Calculated properties

When Ba2MgS2Cl2 in I4/mmm, No. 139 is calculated with PET-OMat-S+D3(BJ) (machine-learned potential), the elastic stiffness c44 is 11.21 GPa, the Poisson's ratio from the Hill-averaged bulk and shear moduli is 0.297, the longitudinal wave velocity of the polycrystalline aggregate is 4.201 km/s, the vt (polycrystal) is 2.257 km/s and the elastic Debye temperature θD is 248.8 K.
We ran LDA on VNO2F6 in Cmmm, No. 65 and found that its heat of formation is -2.10 eV atom⁻¹.
When wurtzite gallium nitride (+1.2% uniaxial strain along [11-20]) is calculated with PET-OMat-S (machine-learned potential), the strain-induced change in total energy is 1.635 meV atom⁻¹ and the applied uniaxial stress (σ > 0 for tension) is 3.591 GPa.
We ran PBEsol on ZrTa2C in Cmmm, No. 65 and found that its average DOS within approximately ±0.2 eV of the Fermi level is 0.491 states/eV per atom and its mean Fermi speed is 3.689 10⁵ m/s.
When L12 CrNi3 in Pm-3m (-2% uniaxial strain along [001]) is calculated with PBEsol (remark: without LO-TO splitting), the highest phonon wavenumber at q = 0 (without LO–TO splitting) is 295 1/cm.
We ran r2SCAN on MgZn2Al3 in Cmmm, No. 65 (on the lattice of MgZn2Ga3) and found that its theoretical band gap is 0.00 eV.
When Ge5SSeTe3 in Cm, No. 8 (+2% biaxial strain in the (001) plane, other dimensions held) is calculated with PBEsol, the lowest ω_opt(Γ) (< 0 if imaginary) is 34.51 1/cm.
We ran PBEsol+DMFT on α-Sr2VO4 in I4/mmm, No. 139 (+1% biaxial strain in the (001) plane) and found that its max. long-lived d moment (PM state) is 0.720 μB, its largest instantaneous d-shell magnetic moment is 1.576 μB and its quasiparticle mass enhancement 1/Z is 2.250.
When Sc2AgSn in Fm-3m is calculated with PBEsol, the bulk elastic modulus is 87 GPa.
We ran PBEsol on MgZr3 in Pmm2, No. 25 and found that its mean Fermi speed is 2.117 10⁵ m/s, its isotropic shear modulus μ (Hill approximation) is 31.01 GPa, its E_Hill is 82.51 GPa, its unscreened plasma energy averaged over polarisation directions is 2.763 eV, its direction-averaged resistivity scaling figure of merit (ρ0λ) is 17.36 10⁻¹⁶ Ω m² and its Poisson's ratio from the Hill-averaged bulk and shear moduli is 0.331.
We ran PET-MAD-S 1.6 (machine-learned potential) on InGa3Sb2As2 in R3m, No. 160 and found that its elastic stiffness c44 is 27.40 GPa, its Poisson's ratio from the Hill-averaged bulk and shear moduli is 0.261, its HV (empirical estimate) is 4.623 GPa, its longitudinal wave velocity of the polycrystalline aggregate is 4.165 km/s, its vt (polycrystal) is 2.367 km/s and its elastic Debye temperature θD is 260.4 K.
When ScIn3AlN5 in R3m, No. 160 (+3% uniaxial strain along [1-100], other dimensions held) is calculated with HSE06, the theoretical band gap is 1.34 eV.
We ran r2SCAN+D3(BJ)-ATM on CaY2Pt2Au in I4mm, No. 107 and found that its heat of formation is -1.11 eV atom⁻¹.
When dimolybdenum carbide in P-3m1, No. 164 is calculated with revTPSS, the V/N is 12.4 Å^3/atom.
We ran r2SCAN+rVV10 on ScInSe2 in P63/mmc, No. 194 (-1% biaxial strain in the (0001) plane) and found that its strain-induced change in total energy is 1.487 meV atom⁻¹ and its direction-averaged in-plane stress σip (positive for tension) is -0.977 GPa.
When TaNb5N3 in Cm is calculated with r2SCAN, the total EPC strength λ is 0.458 and the electronic mean free path at T = 300 K is 4.833 nm.
When AlCoRhNi in Pmmm, No. 47 is calculated with HISS, the average DOS within approximately ±0.4 eV of the Fermi level is 0.264 states/eV per atom, the spin polarization ratio near the Fermi energy is -30.82 % and the largest on-site spin moment is 2.102 μB.
We ran MACE-MPA-0 (machine-learned potential) on lanthanum aluminum germanide in P-6m2, No. 187 and found that its V/N is 23.7 Å^3/atom. When LaAlGe (I41md) is measured, the volume is 23.23 Å³/atom (diffraction).
When α-silver gallium oxide in R-3m, No. 166 is calculated with r2SCAN+D3(BJ), the frequency of the highest optical mode at Γ in the computed cell is 679.9 1/cm.
We ran r2SCAN on CuNiP in F-43m, No. 216 and found that its heat of formation is -0.28 eV atom⁻¹.
We ran PET-OMat-S (machine-learned potential) on CaTiIr in P4/nmm, No. 129 and found that its lowest ω_opt(Γ) (< 0 if imaginary) is 92.02 1/cm.
When CsNa2Au3Bi2 in R-3m is calculated with HSE06, the theoretical smallest direct gap is 0.438 eV.
When YGa2AlN4 in Pmm2, No. 25 is calculated with HSE06, the theoretical smallest direct gap is 3.279 eV.
When CaMgSF2 in P4mm, No. 99 is calculated with r2SCAN, the theoretical band gap is 4.16 eV.